DFT results

With DFT (r2SCAN), we obtain for orthorhombic silica (P2_12_12_1, no. 19) ((010) biaxial strain, ε = +1%) a mh* (harmonic average over directions) of 1.813 m_e.
Calculations on Pb4SSe2Te (R3m) with DFT (r2SCAN) (remark: doubtful) yield a mh* (harmonic average over directions) of 0.143 m_e.
Calculations on rhombohedral Sn3Ge6C (R3m, no. 160) with PET-OMAD-S (machine-learned potential) yield a shear modulus (VRH average) of 20.85 GPa, an E_VRH of 55.68 GPa, an elastic modulus C11 of 73.65 GPa, an elastic modulus C12 of 38.20 GPa, an elastic modulus C13 of 46.31 GPa and an elastic modulus C33 of 114.0 GPa.
In experiments on RbAuSe (Cmcm), a = 6.782, b = 8.332, c = 6.744 Å (diffraction, on the paper's own axes). Calculations on RbAuSe (Cmcm) (-1% biaxial strain in the (001) plane) with DFT (PBEsol) yield a lattice parameter a of 6.695 angstrom, a b lattice parameter of 8.277 angstrom, a c-axis lattice parameter of 6.851 angstrom, a density of 6.323 g cm⁻³, an average nearest-neighbor distance ⟨dNN⟩ of 2.749 angstrom and a smallest first-neighbour distance of rubidium of 3.402 angstrom.
With PET-OMat-S (machine-learned potential), we obtain for B3Al5As3Sb5 (R3m) an atomic volume of 23 Å^3/atom.
Calculations on orthorhombic chromium diarsenide (Pnnm, no. 58) with OFR2 (remark: not the ground state) yield a net magnetic moment μ of 0.7 μB/atom.
Calculations on tetragonal Pd2NpGe2 (I4/mmm, no. 139) with DFT (r2SCAN) yield an E_form of -0.7 eV/atom.
With PET-OMat-S (machine-learned potential), we obtain for cubic Pd5Eu (F-43m, no. 216) a polycrystalline longitudinal sound velocity of 3.877 km/s, a transverse acoustic velocity vT in polycrystalline form of 1.841 km/s and a ΘD (elastic) of 234.6 K.
With DFT (PBEsol), we obtain for tetragonal MgMnGe (I4mm, no. 107) a net magnetic moment μ of 0.3 μB/atom.
When unstrained AuUSb2 (P4/nmm) is measured, the saturation moment per atom is 0.2 μB (1.9 K, spontaneous magnetization). With DFT (r2SCAN), we obtain for tetragonal AuUSb2 (P4/nmm, no. 129) ((001) in-plane biaxial strain of +3%, no out-of-plane cell relaxation) a net magnetic moment μ of 0.0 μB/atom.
Calculations on monoclinic hafnium sesquioxide (C2/m, no. 12) (uniaxially strained by +1.5% along [010]) with DFT (LDA) yield a calculated bandgap of 0.0 eV.
As measured, CdSe0.8Te0.2 (alloy, P63mc) has a band gap of 1.56 eV (film, optical absorption). Calculations on tetragonal ordered CdSe0.8Te0.2 (I4/mmm, no. 139) with DFT (r2SCAN) yield a calculated bandgap of 0.0 eV.
Calculations on triclinic magnesium pyrovanadate ((001) biaxial strain, ε = +1.5%) with M06-SX yield a calculated bandgap of 5.1 eV.
With DFT (PBEsol), we obtain for hexagonal Rh3Ta (P6_3/mmc, no. 194) a K0 of 293 GPa.
Calculations on triclinic GaSeS (P1, no. 1) with HISS yield an atomic volume of 25 Å^3/atom.
In the lab, ZnSiP2 (I-42d) shows a band gap of 2.14 eV (124 K, pseudodirect or indirect, weak, E perpendicular to c, possibly defect-related, absorption). Calculations on orthorhombic zinc silicon phosphide (Pna2_1, no. 33) with hybrid DFT (HSE06) yield a calculated bandgap of 2.3 eV.